* AuZn5 in Cmmm: r2SCAN power reflection coefficient at 589 nm 84.02 %, real part of the complex refractive index at 589 nm 1.397, k (589 nm) 5.406, k (193 nm) 1.798
* FeCo₄Ni₈ in No. 12: SevenNet-l3i5 (machine-learned potential) bulk modulus K 219 GPa
* Ni₂AuCuSn₄ in No. 164: PBEsol N(E) within ~0.2 eV of E_F 0.425 states/eV per atom, polycrystalline shear modulus in the Voigt-Reuss-Hill approximation 44.62 GPa, modulus of elasticity (Hill average) 118.2 GPa, elastic stiffness coefficient c11 156.5 GPa, elastic stiffness coefficient c12 95.18 GPa, elastic stiffness coefficient c13 81.44 GPa
* Co₃Pd₂ in No. 164: PBEsol volume 12.2 Å³/atom
* TaPt₂Pd in No. 59: LAK N(E) within ~0.2 eV of E_F 0.383 states/eV per atom
* Ag₄CuBr₅ in No. 160: PBEsol formation energy -0.36 eV per atom
* BaSr₃O₈ in No. 69, -3% uniaxial deformation along [001], cell otherwise fixed: PET-OMAD-S (machine-learned potential) strain energy 9.723 meV per atom, uniaxial stress (+ tensile, − compressive) -7.015 GPa
* tetracyanoethylene in No. 14: r2SCAN+D3(BJ) formation energy 0.59 eV per atom
* C11b Cr₂Al in No. 139, +1% strain applied along the [001] axis: HSE06 volume 12.3 Å³/atom
* PtAgF₄ in No. 12: WC formation energy -1.11 eV per atom
* Zr₄N₃ in No. 65: r2SCAN crystallographic density D_x 6.970 g/cm3, avg. NN distance r_NN 2.265 angstrom, cell parameter a 6.481 angstrom, lattice constant b 9.170 angstrom, length of lattice vector c 3.263 angstrom, mean first-shell distance ⟨R⟩ for the Zr site 2.283 angstrom
* FePt₃Ni₁₂ in No. 123, at 6 GPa: PBEsol+DMFT largest long-lived d-shell local moment in the paramagnetic state 2.534 μ_B, largest instantaneous d-shell moment m_inst 2.752 μ_B
* trizinc diantimonide in No. 167: OFR2 (remark: doubtful: it includes the strain energy of another functional's geometry) formation energy 0.05 eV per atom [experimental value: Zn3Sb2 (phase not stated): formation enthalpy -30.5 kJ/mol, or -0.0632 eV/atom (298 K)]
* zinc titanium nitride in No. 122: RPA@r2SCAN (remark: doubtful: it includes the strain energy of another functional's geometry) formation energy -0.87 eV per atom
* InGaB2N4 in P3m1: HSE03 calculated minimum direct band gap 1.700 eV, median energy of optical transitions 9.090 eV
* BiTe in Fm-3m, +1.5% biaxial strain in the (001) plane: OFR2 volume 33.5 Å³/atom [experimental value: unstrained BiTe (Fm-3m): volume 33.85 Å³/atom (diffraction)]
* LuCu₆O₈ in No. 225: PBEsol+DMFT calculated E_g 0.00 eV
* YInAl₂O₆ in No. 8: WC calculated minimum direct band gap 2.503 eV
* magnesium metastannate in No. 63: r2SCAN volume 10.8 Å³/atom
* C₄N₅S₃ in No. 2: rVV10 N(E) within ~0.4 eV of E_F 0.185 states/eV per atom
* TiSn3SSe7 in Pm: r2SCAN+D3(BJ) N(E) within ~0.4 eV of E_F 0.279 states/eV per atom
* HfPd₅ in No. 65, at the lattice parameters of MoPd₅: PBEsol N(E) within ~0.2 eV of E_F 0.438 states/eV per atom
* SnZnSe₂ in No. 156: HSE06 (remark: doubtful: it includes the strain energy of another functional's geometry) formation energy -0.49 eV per atom
* La₂Ir₂Ag in No. 65: PBEsol volume 23.2 Å³/atom
* Hg2Al2SeTe3 in C2: HSE06 (remark: doubtful: it includes the strain energy of another functional's geometry) formation energy -0.30 eV per atom
* Ti in Fm-3m: rMS-RPBEl N(E) within ~0.2 eV of E_F 1.641 states/eV per atom, mean Fermi speed 3.348 10⁵ m/s
* Li₂AgAsI₆ in No. 148: HSE06 calculated E_g 2.48 eV
* Ag₂InF₅ in No. 63, ε_biax = +0.5% in the (010) plane: HSE06 calculated E_g 2.94 eV
* Zr₃Se in No. 63, at the lattice parameters of Ti₃Se: MACE-MPA-0 (machine-learned potential) polycrystalline shear modulus in the Voigt-Reuss-Hill approximation 75.31 GPa, modulus of elasticity (Hill average) 210.1 GPa, Poisson's ratio (Hill) 0.395, longitudinal wave speed c_L in a polycrystal 6.969 km/s, polycrystalline transverse sound velocity 2.906 km/s, Debye characteristic temperature from elastic data 385.1 K
* Ag₂AlBSe₄ in No. 82: PBE0 calculated minimum direct band gap 3.095 eV
* Zr₂W₃TiC₆ in No. 99: PET-OMat-S (machine-learned potential) elastic stiffness coefficient c44 128.0 GPa, Poisson's ratio (Hill) 0.262, longitudinal wave speed c_L in a polycrystal 6.813 km/s, polycrystalline transverse sound velocity 3.871 km/s, Debye characteristic temperature from elastic data 572.6 K
* Zr₂FePd in No. 123, parallel (FM) spin order: PBEsol cell parameter a 3.181 angstrom, length of lattice vector c 6.633 angstrom, crystallographic density D_x 8.531 g/cm3, avg. NN distance r_NN 2.760 angstrom